[DFT (PBE)] Cu2Sb-type dimanganese antimonide: theoretical density = 7.76 g/cc, energy above the lowest-energy combination of other phases = 66 meV atom⁻¹, cohesive energy = 3.44 eV per atom, electronic DOS g(EF) = 0.73 per eV per atom [experiment: density = 7 g/cm³ (tetragonal, 298 K)]
[r²SCANh] HfW2O8 in C2: mean atomic volume = 12.1 Å3/atom
[r2SCAN meta-GGA] Zr2NiC2 in I4/mmm: mean atomic volume = 13.1 Å3/atom
[r2SCAN meta-GGA] Co3Au3Zn2Ga4 in P4/mmm: ΔEf = -0.15 eV per atom
[optB86b-vdW] Lu3YTeSe5 in P1: theoretical density = 6.75 g/cc, energy above the lowest-energy combination of other phases = 7 meV atom⁻¹
[DFT (PBE)] LiAsO3 in R3c, no spin: theoretical smallest direct gap = 1.61 eV
[r2SCAN meta-GGA] K2Sr2Mo3O12 in P1, no spin: bulk modulus B0 = 22 GPa
[r²SCANh] TlLuO2 in R-3m: ΔEf = -2.55 eV per atom
[HSE06 hybrid DFT] Tl2Mn3Se4 in Cm: theoretical energy band gap = 2.01 eV
[r²SCAN+U] CoI6 in P-421c: theoretical density = 3.85 g/cc
[r²SCAN+rVV10] RbMn2Cd2P3 in R3m: maximum local moment m_max = 3.98 μB, saturation magnetic polarisation Js = 0.00 T, energy of the lowest non-ferromagnetic order relative to the ferromagnetic state = -344 meV per magnetic atom
[DFT (PBE)] Nb2CP MAX phase: magnetization M = 0.00 Bohr magnetons per atom
[DFT (PBE)] BN in F-43m: mean atomic volume = 6.0 Å3/atom [experiment: volume = 5.91 Å³/atom (diffraction)]
[r²SCAN+rVV10] stannous sulfide in Cmc21: theoretical density = 5.07 g/cc, energy above the lowest-energy combination of other phases = 7 meV atom⁻¹, cohesive energy = 3.79 eV per atom [experiment: SnS (Pnma): density = 5.08 g/cm³ (288 to 298 K), cohesive energy = 682 kJ/mol, or 3.53 eV per atom (heats of formation)]
[r2SCAN meta-GGA] copper trifluoride in Fd-3m: mean atomic volume = 15.4 Å3/atom
[DFT (PBEsol)] lithium aluminium sulfate in P-4, compare: mixture: V_PBEsol = 15.08 Å3/atom, formation energy calculated with the PBEsol functional = -1.907 eV per atom
[HSE06 hybrid DFT] SrCuScSe3 in Cmcm: theoretical energy band gap = 1.55 eV
[r²SCAN+U] LiMn2ScO6 in R3: mean atomic volume = 9.9 Å3/atom
[DD-r²SCANH with spin-orbit coupling] CdRh2Se4 in Fd-3m: DD-r2SCANH minimum direct gap minus fundamental gap = 0.13 eV
[HSEsol] SrY2Se4 in C2/m: theoretical smallest direct gap = 2.64 eV, theoretical density = 4.62 g/cc, energy above the lowest-energy combination of other phases = 16 meV atom⁻¹ [experiment: SrY2Se4 (CaFe2O4 type, Pnma): density = 5 g/cm³ (X-ray density)]
[r2SCAN meta-GGA] Nb2InB2 in P4/mbm: ΔEf = -0.22 eV per atom
[DFT (PBE)] Ca2Hf5O12 in P1: ΔEf = -3.38 eV per atom
[r2SCAN meta-GGA] Y2Ga3Ge in Pmm2: magnetization M = 0.00 Bohr magnetons per atom
[r2SCAN meta-GGA] cadmium sulphite in P21/c: bulk modulus B0 = 47 GPa